Calculated properties

[r²SCAN] KCrO2 [R3m]: atomic volume = 12.0 Å³/atom [observed: KCrO2 (R-3m): volume = 11.97 Å³/atom (diffraction)]
[PBEsol, harmonic] GaGe2KS6 [P1, triclinic]: lowest non-acoustic phonon frequency at Γ using the PBEsol functional (negative values denote imaginary modes) = 58 cm-1, ω_max(Γ) (PBEsol, no NAC) = 403 cm-1, lowest phonon frequency at cell-doubling q-points (PBEsol, negative if imaginary) = 32 cm-1, highest phonon frequency calculated with PBEsol = 422 cm-1, average phonon wavenumber in GGA-PBEsol = 208 cm-1, ω_upper/ω_lower for the first phonon band gap (PBEsol, 1 if none) = 1.56
[r2SCAN+rVV10] CsSrBr3 [Pnma]: formation energy per atom = -2.28 eV/atom
[HSE06+D3] B4Se5S [P21/c]: atomic volume = 21.5 Å³/atom
[PBEsol+U+V] CaFeO2 [P-421m, tetragonal]: d character of the VBM (PBEsol+U+V) = 29 %, mean linear-response U = 7.28 eV, mean extended Hubbard parameter V for metal–ligand pairs (linear response) = 1.29 eV
[GGA-PBE] B2IrMo2 [Pnnm, orthorhombic]: net magnetization = 0.00 Bohr magnetons per atom
[DD-r2SCANH] K2Be(SO4)2 [C2]: difference between the lowest direct and fundamental band gaps (E_dir − E_g) in DD-r2SCANH = 0.16 eV
[r²SCAN] BRh3Ti [Pm-3m, cubic]: atomic volume = 13.2 Å³/atom
[HSE06] F5FeKRb2 [Pmm2, orthorhombic]: theoretical band gap = 3.28 eV
[GGA-PBE] Nb4Ti [I4/mmm, tetragonal]: atomic volume = 17.9 Å³/atom
[r2SCAN+rVV10] Br6CeK2 [C2/m, monoclinic]: formation energy per atom = -1.89 eV/atom
[r2SCAN+U] F13K2Ti4 [I4mm, tetragonal]: density = 3.26 g/cm3
[GGA-PBE] GeTa2O6 [C2/c]: density = 7.51 g/cm3, signed distance to the hull of all other phases (positive above) = -2 meV per atom, E_coh = 6.78 eV/atom
[r²SCAN] AsCs3 [Fm-3m, cubic]: density = 4.54 g/cm3, signed distance to the hull of all other phases (positive above) = 27 meV per atom, E_coh = 1.62 eV/atom
[r2SCAN+D4] AsF7OW [P1, triclinic]: formation energy per atom = -2.58 eV/atom
[HSE06] CO3Ra [P63mc, hexagonal]: theoretical band gap = 5.82 eV
[r²SCAN] CrCu2O5 [C2/c, monoclinic]: atomic volume = 11.4 Å³/atom
[r²SCAN] Na3TlBr4 [Pm-3m]: formation energy per atom = -1.54 eV/atom
[r²SCAN] FeSe3TeZn3 [Pmm2, orthorhombic]: formation energy per atom = -0.61 eV/atom
[HSE06] LiBO2 [R-3m]: formation energy per atom = -2.21 eV/atom [observed: LiBO2 (P21/c): formation enthalpy = -2.6745 eV/atom (298.15 K)]
[r²SCAN] Ca5Ir3N8Sr2 [P4mm, tetragonal]: atomic volume = 16.6 Å³/atom
[r²SCAN] CeMnNi4 [F-43m, cubic]: maximum on-site magnetic moment = 4.12 μB, magnetization = 0.71 T, Fermi-level spin polarization magnitude = 49 %, energy change from FM to the most stable non-FM ordering = 100 meV per magnetic atom [observed: saturation moment per atom = 0.8233 μB (cubic MgCu4Sn-type, 2 K, magnetization)]
[r2SCAN0] NaO3P [P-1, triclinic]: atomic volume = 12.4 Å³/atom [observed: NaO3P (P21/c): volume = 13.00 Å³/atom (diffraction)]
[r2SCAN+D4] Cl2F2O2P2 [P-1, triclinic]: density = 2.22 g/cm3
[r²SCAN] LaGa2Ge2 [P-3m1]: theoretical band gap = 0.00 eV
[GGA-PBE] orthorhombic AsCu3S4: atomic volume = 18.7 Å³/atom [observed: volume = 18.27 Å³/atom (diffraction)]
[the learned potential PET-MAD, at its own relaxed structure and not DFT's] Bi5Cl3O8Sr2 [P4/mmm, tetragonal]: equilibrium volume predicted by a machine-learned interatomic potential = 18.94 Å³/atom, E_f (MLIP energies, MLIP-relaxed geometries) = -1.798 eV/atom, energy relative to competing phases from a machine-learning potential at its own optimized geometries = 49 meV per atom
[r2SCAN+D4] Mo2Se6W [Cmcm, orthorhombic]: net magnetization = 0.00 Bohr magnetons per atom
[r²SCAN] CdCeF6 [P21/m, monoclinic], nonmagnetic calculation: atomic volume = 12.8 Å³/atom
[r²SCAN] BCoMn [Amm2, orthorhombic]: theoretical band gap = 0.00 eV
[r²SCAN] CaTlZn [P-6m2, hexagonal]: formation energy per atom = -0.37 eV/atom
[r2SCAN+rVV10] spinel CdMn2O4: theoretical minimum vertical gap between the valence and conduction bands = 1.27 eV